At the GGA-PBE level, PbSnS3 (Pnma) shows a cell volume per atom of 25.2 Å^3/atom.
At the r²SCAN+D3(BJ) level, Al4Se3S (P3m1) shows a lattice constant a of 3.693 Å, a unit cell dimension c of 16.29 Å, a theoretical density of 3.253 g/cm³, an average nearest-neighbor distance ⟨dNN⟩ of 2.407 Å, a min. Al–1NN distance of 2.344 Å and a longest center-to-vertex distance in the Al coordination polyhedron of 2.574 Å.
According to GGA-PBEsol, orthorhombic CaSrAsI (Pmm2) has a lowest zone-centre optic mode frequency (negative when imaginary) of 29.09 cm⁻¹.
According to GGA-PBE, W2Ga3 (P4/m) has an E_form of 0.27 eV/atom.
According to optB86b-vdW, orthorhombic Co₃Fe (Pmm2) (-3% biaxial strain parallel to (010), zero out-of-plane strain) has a magnetic moment per atom of 1.72 μB per atom.
At the PBE+D3(BJ) level, rhombohedral indium monoselenide (+0.75% uniaxial deformation along [112̄0]) (remark: without LO-TO splitting) shows a maximum zone-center phonon frequency (no LO-TO splitting) of 221 cm⁻¹. In experiments on unstrained InSe (γ (3R), R3m), the highest zone-centre phonon is 225 cm⁻¹ (single crystal, A1 nonpolar mode, Raman scattering).
According to r²SCAN, Ga2PAs (P3m1) (P3m1 order with 33% unlike pairs) has a cell volume per atom of 21.5 Å^3/atom.
At the GGA-PBEsol level, LaYNb2O8 (P2) shows a hole effective mass (harmonic mean over directions) of 1.879 mₑ.
According to GGA-PBE, monoclinic CPb₃ (Pm) (uniaxial strain ∥ [100]: -3.6%, transverse dimensions constant) has a computed band gap Eg of 0.00 eV.
According to r²SCAN+rVV10, trigonal chromium diselenide (P3̄m1) has a magnetic moment per atom of 0.77 μB per atom.
At the HSE06@PBE level, trigonal BeHgS₂ (P3m1) shows a computed band gap Eg of 1.81 eV.
At the r²SCAN+rVV10 level, Cd5MgS5Se (P3m1) (at 0.5 GPa) shows an average electron effective mass of 0.17 mₑ.
At the r²SCAN level, SrCl2 (Pnnm) (on the lattice of CaCl2) (remark: without LO-TO splitting) shows a maximum zone-center phonon frequency (no LO-TO splitting) of 264 cm⁻¹.
According to GGA-PBE, tetragonal InAg₂N₂I (I4̄m2) (+1% equibiaxial strain in (001)) has a D(E) averaged from about 0.2 eV below to about 0.2 eV above EF of 0.340 states/eV per atom.
At the PET-OMAD-S (machine-learned potential) level, tetragonal cupric oxide (P4₂/mmc) (+1.5% uniaxial deformation along [001]) shows a cell volume per atom of 10.7 Å^3/atom. In the lab, unstrained CuO (C2/c) shows a volume of 10.13 Å³/atom (diffraction).
At the DFT-LDA level, monoclinic ordered MnS₀.₅Se₀.₅ (C2/m) (remark: doubtful) shows an average electron effective mass of 0.79 mₑ.